Computed values

Formula  Symmetry  System  observed  Method  Remark  Result
Ag3GeF7  No. 160  -1.5% [11-20] uniaxial strain  -  r2SCAN meta-GGA  doubtful  directionally averaged hole effective mass (harmonic mean) 5.079 m₀
ZnN  F-43m  -  -  DFT-LDA  -  electronic DOS in a window of about ±0.2 eV centered on the Fermi energy 0.756 states/eV per atom; average vF 4.627 10⁵ m/s
C16H12Te2  No. 14  -  -  r²SCAN+D3(BJ)  -  calculated Eg^dir 1.280 eV
Ti3WCu3  R3m  -  -  GGA-PBEsol  -  average volume per atom 14 Å^3/atom
Sn4S4SeTe3  No. 156  under biaxial strain of +2% in the (0001) plane, other dimensions fixed  -  rev-vdW-DF2  -  electronic DOS in a window of about ±0.4 eV centered on the Fermi energy 0.357 states/eV per atom; elastic strain energy 7.056 meV atom⁻¹; mean in-plane stress (negative in compression) 2.036 GPa
Rb3ScF6  No. 225  -  -  HSE06 hybrid DFT  -  enthalpy of formation -3.4 eV/atom
O'3-NaNiO2  -  biaxially strained by +0.75% in the (001) plane  unstrained NaNiO2 (monoclinic Jahn-Teller distorted layered structure, C2/m): ordered moment 1 μB (powder, for Ni, neutron diffraction)  r²SCAN+rVV10  -  largest on-site spin moment 0.853 Bohr magnetons
Y4CPb2  I4/mmm  -  -  GGA-PBEsol  -  elastic tensor component C44 23.87 GPa; Poisson's ratio from the Hill-averaged bulk and shear moduli 0.253; polycrystalline longitudinal elastic wave velocity vl 4.142 km s⁻¹; transverse sound velocity vt of the polycrystalline aggregate 2.384 km s⁻¹; θD from the mean sound velocity 266.9 K
ZrTaNb  No. 156  -  -  MACE-MPA-0 (machine-learned potential)  -  lowest zone-center optical phonon frequency (negative if imaginary) 92.15 1/cm
MnCo2Tl3  No. 123  -  -  r2SCAN meta-GGA  -  net spin moment 1.1 Bohr magnetons per atom
MgZn3SeSTe2  No. 8  -  -  MACE-MPA-0 (machine-learned potential)  -  average volume per atom 27 Å^3/atom
HfW2N3  P21/m  -  -  GGA-PBEsol  -  enthalpy of formation -0.7 eV/atom
Cs4Cu4Tl4BiSb3  No. 160  -  -  PET-OMat-S (machine-learned potential)  -  arithmetic mean of the Voigt and Reuss shear moduli 11.29 GPa; Young's modulus (Voigt–Reuss–Hill average) 28.80 GPa; elastic tensor component C11 44.93 GPa; elastic tensor component C12 19.77 GPa; elastic tensor component C13 11.72 GPa; elastic tensor component C33 26.37 GPa
La3Rh2ZnGa2  No. 44  -  -  PET-OMat-S (machine-learned potential)  -  transverse sound velocity vt of the polycrystalline aggregate 1.367 km s⁻¹; θD from the mean sound velocity 160.2 K
Hf4C3O  No. 166  fixed Ti4C3O cell  -  GGA-PBEsol  -  calculated energy gap 0.0 eV
Cs3AsS4  No. 217  -  -  r2SCAN meta-GGA  -  average volume per atom 37 Å^3/atom
MgLi3  No. 221  -  -  PET-OMat-S (machine-learned potential)  -  average volume per atom 20 Å^3/atom
C10H8Br2Fe  P21  -  highest zone-centre phonon 3110 cm⁻¹ (powder, 295 K, FTIR in KBr pellet)  rVV10  without LO-TO splitting  maximum zone-center phonon frequency (no LO-TO splitting) 3164 1/cm
C7H5As  Pc  -  -  rev-vdW-DF2  doubtful  directionally averaged hole effective mass (harmonic mean) 1.729 m₀
SrMg2InGe  No. 107  P = 3 GPa  -  PET-OMat-S (machine-learned potential)  -  average volume per atom 24 Å^3/atom
CH4N2Se  No. 129  -  -  PBEsol+D3(BJ)  -  directionally averaged hole effective mass (harmonic mean) 1.619 m₀
B2S2O9  No. 5  biaxially strained by +1% in the (001) plane  -  SevenNet-0+D3(BJ) (machine-learned potential)  -  average volume per atom 11 Å^3/atom
Ca2Ag8BiSb  P-4m2  -  -  HISS  -  electronic DOS in a window of about ±0.4 eV centered on the Fermi energy 0.304 states/eV per atom
ErAlH6  No. 166  -  -  HSE06 hybrid DFT  -  largest on-site spin moment 2.943 Bohr magnetons
Ti6In2O  No. 225  -  -  MACE-MPA-0 (machine-learned potential)  -  bulk modulus B0 129 GPa
Ga4As3Sb  No. 215  -  -  DFT-LDA  -  average volume per atom 24 Å^3/atom
Zn2HfSe4  I-42m  -  -  GGA-PBEsol  -  arithmetic mean of the Voigt and Reuss shear moduli 15.69 GPa; Young's modulus (Voigt–Reuss–Hill average) 40.83 GPa; elastic tensor component C11 47.81 GPa; elastic tensor component C12 28.34 GPa; elastic tensor component C13 26.32 GPa
In3Al3As4P2  Cm  at 0.5 GPa  -  mBEEF  -  calculated Eg^dir 1.456 eV
Sc6Ru4FeCo  No. 123  +3% [100] uniaxial strain  -  PBEsol+DMFT  -  maximum dynamically screened moment of a d shell in the paramagnetic state 1.363 Bohr magnetons; largest instantaneous d-shell magnetic moment 2.057 Bohr magnetons; quasi-particle mass in units of the bare band mass 1.854
Pt8Ge  No. 139  -  -  GGA-PBEsol  -  average volume per atom 15 Å^3/atom
CaAu2Se4  No. 88  P = 1 GPa  -  BLYP  -  average volume per atom 26 Å^3/atom
Na2Hg2CaBi2  No. 166  biaxially strained by +2% in the (0001) plane  -  r2SCAN meta-GGA  -  average volume per atom 31 Å^3/atom